We ran PBEsol on a (100) slab of Si3GeSn2 [Imm2] (4.1 Å slab, dangling bonds saturated with H) and found that its CBM depth below vacuum is 3.48 eV.

We ran r2SCAN on InNbO4 [P2/c] and found that its formation energy from the elements is -2.56 eV/atom.

When tellurium at the selenium position (next to 1 Hg and 3 Mg) in ordered Hg0.5Mg0.5Se [P63mc] (1 out of 16) is calculated with r2SCAN, the substitution energy E_sub is 0.71 eV.

We ran PBE+D3(BJ) on ordered AlS0.5Se0.5 [P-6m2] and found that its electron band mass is 0.50 m0.

When a neutral gallium antisite on the aluminum site in ordered Ga0.75Al0.25As [Cm] (supercell size: 32 atoms, reference: pure elements) is calculated with PBE (remark: doubtful), the formation energy E_f is 0.28 eV.

We ran SevenNet-0 (machine-learned potential) on Mg3SnGe2Si2N8 [P1] (remark: doubtful: the cell and its end members may not have kept one structure) and found that its excess enthalpy over a mechanical mixture of Pc Mg2GeSiN4 and Pc Sn2GeSiN4 is 71.31 meV per atom.

When Cl substituting for O (next to 1 Ti) in tetragonal PbTiO3 [P4mm] (5.56% Cl) is calculated with PBEsol (remark: doubtful: the moment doesn't fit the electron count, so bands are partly filled on this k-mesh), the net magnetic moment of the simulation cell (spin only) is 0.730 Bohr magnetons and the largest atomic spin magnetic moment is 0.260 Bohr magnetons.

When ScGa3O6 [R3] is calculated with WC, the formation energy from the elements is -2.34 eV/atom.

We ran PBE on a (001) slab of MnNi2Ge2 [Cmcm] (14.4 Å thick film) (remark: doubtful) and found that its density of states within about 0.2 eV of the Fermi energy is 1.450 states/eV per atom.

When SnO2 [P6222] is calculated with SevenNet-l3i5 (machine-learned potential), the formation energy from the elements is -1.24 eV/atom. Experiment gives SnO2 (rutile, P42/mnm) a formation enthalpy of -138.8 kcal/mol, or -2.006 eV/atom.

We ran r2SCAN+D3(BJ)-ATM on Bi8TeSe3 [P3m1] and found that its density of states within about 0.4 eV of the Fermi energy is 0.412 states/eV per atom.

When the (001) surface of TiAl [C2/m] (17.3 Å film) is calculated with optB86b-vdW (remark: doubtful: it includes the strain energy of another functional's geometry), the surface formation energy is 2.55 J m⁻².

We ran optB88-vdW on a sheet of orthorhombic Sb2Se3 [Pnma] (1 layer) and found that its CBM depth below vacuum is 4.56 eV. When Sb2Se3 (Pnma) is measured, the electron affinity is 4.15 eV.

When ordered BiSbSe0.5Te2.5 [C2/m] is calculated with PBEsol+D3 (remark: doubtful: the gap is so narrow that the bands may be crossed or inverted), the calculated direct band gap is 0.060 eV.

When a (001) slab of Zn2Al3 [C2/m] (6.0 Å thick film) is calculated with SevenNet-0 (machine-learned potential), the surface formation energy is 0.53 J m⁻².

We ran PBEsol on the (001) surface of Co [Fm-3m] (14.0 Å film) and found that its total magnetic moment per atom is 1.63 μB/atom.

When sulfur at the nitrogen position in Zr4C3N [R-3m] (1 out of 4) is calculated with PBE, the a-axis length is 3.344 Å, the lattice parameter c is 32.72 Å, the mean distance between the dopant and its 6 nearest neighbours is 2.510 Å and the ΔV_atom/V_atom is 2.813 %.

We ran PBE on a (10-10) slab of HfTa2C3 [P-3m1] (8.3 Å thick film) and found that its density of states within about 0.2 eV of the Fermi energy is 0.346 states/eV per atom.

When a (11-20) slab of Li2CuAlAs2 [R3m] (6.2 Å thick film) is calculated with PBE (remark: doubtful: it includes the strain energy of another functional's geometry), the surface formation energy is 0.54 J m⁻².

When 2H-MoTe2 [P63/mmc] is calculated with rev-vdW-DF2, the average volume per atom is 26.5 Å³ per atom. Experiment gives it a volume of 24.96 Å³/atom (diffraction).

We ran PBE+D3(BJ) on 1T-PtSe2 [P-3m1] and found that its D(EF) is 0.286 states/eV per atom and its mean magnitude of the group velocity on the Fermi surface is 4.084 10⁵ m/s.

We ran PET-MAD-S 1.6 (machine-learned potential) on a neutral zinc antisite on the cadmium site in ordered Cd0.25Hg0.25Zn0.5S [P3m1] (supercell size: 32 atoms, reference: pure elements) and found that its formation energy E_f is -0.44 eV.

We ran PBEsol on Cu3Ni [Pm-3m] (remark: doubtful) and found that its density of states within about 0.4 eV of the Fermi energy is 0.570 states/eV per atom.

We ran PBEsol on a neutral zinc vacancy defect (site 1 of 2) in ordered Mg0.25Cd0.25Zn0.5O [P1] (supercell size: 32 atoms, reference: pure elements) and found that its formation energy E_f is 5.89 eV.